Simulation summary

| Crystal | Space group | System | Functional | Computed band gap [eV] | lab value |
|---|---|---|---|---|---|
| CdIn₄Sb₄S (11-20) surface | R3m, #160 | 6.8 Å thick | DFT-HSE06 | 0.95 | - |
| monoclinic ZrO₂ (1 1 0) surface | P2₁/c, #14 | 10.9 Å thick | HISS | 6.04 | bulk ZrO2 (P21/c): band gap = 5.5 eV |
| V₆W₅Mo (0 0 1) surface | Immm, #71 | 6.4 Å thick | DFT-HSE06 | 0.00 | - |
| AuSb | R-3m, #166 | - | DFT-HSE06 | 0.00 | - |
| Au₂Cu (0 0 1) surface | I4/mmm, #139 | 5.5 Å thick | r²SCAN+SOC | 0.00 | - |
| HfAuAg (1 1 0) surface | P4/mmm, #123 | 7.5 Å thick | DFT-HSE06 | 0.00 | - |
| ScTiSi | - | film, in (001) orientation,, with a thickness of about 7 Å, orientation given in the ordered crystal's own axes | DFT-HSE06 | 0.00 | - |
| Ti₅In₂Bi (1 0 0) surface | I4/mmm, #139 | 4.2 Å thick | DFT-r2SCAN | 0.00 | - |
| ordered Hg₀.₄Zn₀.₆S (1 0 0) surface | Imm2, #44 | 7.8 Å thick | r²SCAN+rVV10 | 1.87 | - |
| Nb5Pt | P-1 | - | DFT-PBEsol | 0.00 | - |
| Ca₄H₃F₅ | P-43m, #215 | - | DFT-HSE06 | 6.35 | - |
| Ba₂TaO₄ (0 0 1) surface | I4/mmm, #139 | 13.3 Å thick | DFT-HSE06 | 0.00 | - |